First-principles data

Compound & Symmetry & System & Functional & Remark & Result & lab value \\
\hline
LiSnBr3 & P21/m & - & GAM & doubtful & mean electronic relative permittivity 4.011; long-wavelength refractive index (mean over directions) 2.003 & - \\
Ba2Cu3S5 & Cmmm & +3% biaxial strain in the (001) plane, other dimensions held & PBEsol & - & lowest optical phonon at the zone centre (negative if imaginary) 35.44 cm⁻¹ & - \\
rhombohedral Ba2 Cd1 O6 Te1 & R-3, no. 148 & +3.6% (0001) biaxial strain & DD-RSH-CAM & - & computed smallest direct gap 3.936 eV & unstrained Ba2 Cd1 O6 Te1 (I4/m): band gap 3.3 eV (powder, diffuse reflectance) \\
tetragonal W2IrRh intermetallic & I4/mmm, no. 139 & - & RPA@r2SCAN & - & energy of formation -0.23 eV/atom & - \\
FeRu2In & R-3m & - & LDA & - & computed band gap 0.00 eV & - \\
tetragonal Hg4 Mg1 Se2 Te3 & I-4m2, no. 119 & - & PET-MAD-S 1.6 (machine-learned potential) & - & energy of formation -0.39 eV/atom & - \\
tetragonal LaPt2Mg2 intermetallic & P4/mmm, no. 123 & - & MACE-MPA-0 (machine-learned potential) & - & volume 21.5 Å³/atom & - \\
orthorhombic ordered Mg0.5Zn0.5O & Pmmn, no. 59 & - & PBEsol+D3(BJ) & doubtful: it includes the strain energy of another functional's geometry & energy of formation -2.18 eV/atom & - \\
rhombohedral thallium molybdenum oxide (Tl6MoO12) & R-3, no. 148 & - & r2SCAN & - & mean electron mass 0.18 m_e & - \\
hexagonal CaMg3 intermetallic & P63/mmc, no. 194 & - & HSE06 & doubtful: it includes the strain energy of another functional's geometry & energy of formation -0.04 eV/atom & - \\
tetragonal ordered AlSb0.5As0.5 & P4/mmm, no. 123 & ε_[110] = +2.4%, uniaxial & WC & - & volume 21.2 Å³/atom & - \\
rock-salt NbC & Fm-3m, no. 225 & +3.6% [110]/[001] shear strain & HSE06 & - & density of states within about 0.2 eV of the Fermi level 0.287 states/eV per atom; mean Fermi velocity 10.13 10⁵ m/s; energy relative to the unstrained cell 9.399 meV/atom; shear stress 7.045 GPa & - \\